First-principles data

Q: What does SevenNet-0+D3(BJ) (machine-learned potential) give for In2SeS in P2/m?
A: The formation enthalpy is -0.55 eV/atom.

Task: estimate the DFT (PBEsol) result for rhombohedral perovskite KNbO3 (+0.5% (10-10) biaxial strain).
Answer: strain energy per atom 0.229 meV/atom and mean in-plane stress σ_∥ (positive = tensile) 0.920 GPa

Q: What does PET-OMAD-S (machine-learned potential) give for Al5P3Sb2 in Imm2?
A: The bulk modulus K is 67 GPa.

Q: What does rev-vdW-DF2 give for h-BN (strained +3% in shear between [1-100] and [0001])?
A: The strain energy per atom is 0.136 meV/atom and the shear stress is 0.172 GPa.

Q: What does PET-OMAD-S (machine-learned potential) give for Ti2Hf3WC3 in P3m1?
A: The elastic stiffness constant C44 is 47.09 GPa, the VRH Poisson's ratio is 0.285, the longitudinal wave velocity of the polycrystalline aggregate is 4.785 km/s, the aggregate shear-wave velocity V_S is 2.624 km/s and the Debye temperature Θ_D from the average sound velocity is 359.0 K.

Q: What does r2SCAN meta-GGA give for Ga4Te3Se3 in P1 (under an applied pressure of 6 GPa)?
A: The theoretical lowest direct band-gap energy E_dir is 1.386 eV.

In experiments on ZnTe (F-43m), the volume is 28.22 Å³/atom (diffraction).
Q: What does DFT (PBEsol) give for ZnTe?
A: The volume per atom is 27.9 Å³/atom.

Task: estimate the r²SCAN+D4 result for In2GaAlP4 in Cm (-3.6% (100) biaxial strain).
Answer: volume per atom 21.6 Å³/atom

Q: What does PBEsol+SOC give for HfTi2Cu3 in P-3m1?
A: The D(E) averaged from about 0.2 eV below to about 0.2 eV above E_F is 0.901 states/eV per atom, the maximum site-projected spin moment is 0.711 μ_B and the largest orbital moment magnitude on any atom is 0.017 μ_B.

Task: estimate the r²SCAN+rVV10+SOC result for ZnAsS3 in C2/m.
Answer: reciprocal of the direction-averaged inverse hole effective mass 0.676 m0

Task: estimate the r2SCAN meta-GGA result for HfCuIn in P63mc.
Answer: formation enthalpy -0.22 eV/atom

Task: estimate the DFT (PBEsol) result for Y3Au2Ag in P4/mmm.
Answer: ρλ along the c-axis 13.51 10⁻¹⁶ Ω m²

Q: What does MACE-MPA-0 (machine-learned potential) give for CaSnO2S in P4mm?
A: The volume per atom is 17.4 Å³/atom.

Task: estimate the DFT (PBEsol) result for La3Sb2Te in P-3m1.
Answer: density ρ 6.543 g cm⁻³, mean NN distance 3.198 Å, a-axis lattice constant 4.558 Å, cell parameter along the c axis 11.12 Å and average of the 6 shortest interatomic distances from the La site 3.218 Å

Task: estimate the r2SCAN meta-GGA result for AgGaGeSeS3 in P1 (lattice parameters set to NaGaGeSeS3 values).
Answer: mean NN distance 2.319 Å and average of the 4 shortest interatomic distances from the Ag site 2.694 Å

Task: estimate the MACE-MPA-0 (machine-learned potential) result for CuInSb in Fmmm.
Answer: volume per atom 21.4 Å³/atom

When GaSe (P63mc) is measured, the volume is 24.41 Å³/atom (diffraction).
Q: What does rVV10 give for 4H-GaSe?
A: The volume per atom is 25.7 Å³/atom.

Task: estimate the HSE06 hybrid DFT result for SrPbFeNbO6 in F-43m (remark: not the ground state; doubtful: two programs disagree under PBEsol).
Answer: maximum site-projected spin moment 4.190 μ_B and mixing energy relative to Sr2FeNbO6 and Pb2FeNbO6 in the Fm-3m structure -0.639 meV/atom

Task: estimate the PBE0 result for Tl2NiBr5 in I4mm.
Answer: maximum site-projected spin moment 1.048 μ_B

In experiments on VO2 (P42/mnm) at ambient pressure, the volume is 9.77 Å³/atom (diffraction).
Task: estimate the HSE06 hybrid DFT result for rutile VO2 in P42/mnm (under an applied pressure of 2.5 GPa).
Answer: volume per atom 9.6 Å³/atom

Q: What does r²SCAN+rVV10 give for PbBr3 in C2/m (+3.38% shear strain between [100] and [010])?
A: The strain energy per atom is 1.477 meV/atom and the shear stress is 0.418 GPa.

Q: What does r²SCAN+rVV10 give for KAgZn3S2O2 in Cm?
A: The theoretical band-gap energy is 1.36 eV.

Task: estimate the AM05 result for IrWO4 in I41md.
Answer: magnetic moment 0.00 μB per atom

Q: What does r2SCAN meta-GGA give for KLi2VO4 in I-42m?
A: The average electron effective mass is 4.32 m0.

Q: What does DFT (PBEsol) give for BaCaScTaO6 in F-43m (remark: doubtful: the cell and its end members may not have kept one structure)?
A: The mixing energy relative to Ba2ScTaO6 and Ca2ScTaO6 in the Fm-3m structure is 9.228 meV/atom.

Task: estimate the r2SCAN meta-GGA result for Cr3N2 in R-3m (lattice parameters set to Mo3N2 values).
Answer: mean NN distance 2.053 Å and average distance from the Cr site to its first coordination shell 2.096 Å

Q: What does r²SCAN+D3(BJ) give for Rb4Pd2SeS3 in Cm (remark: doubtful)?
A: The average electron effective mass is 0.78 m0.

Task: estimate the PBEsol+D3(BJ) result for CsHI2 in I4/mcm.
Answer: formation enthalpy -1.30 eV/atom

Q: What does DFT (PBEsol) give for LaNiAl3 in I4mm (remark: without LO-TO splitting)?
A: The maximum zone-center phonon frequency (no LO-TO splitting) is 319 cm^-1.

Task: estimate the HSE06 hybrid DFT result for RbScZnCl6 in P312.
Answer: theoretical band-gap energy 5.29 eV

Q: What does BEEF-vdW give for SrZnC2O6 in R-3?
A: The volume per atom is 12.2 Å³/atom.

Q: What does DFT (PBEsol) give for TiRuCN in R-3m (remark: without LO-TO splitting)?
A: The maximum zone-center phonon frequency (no LO-TO splitting) is 644 cm^-1.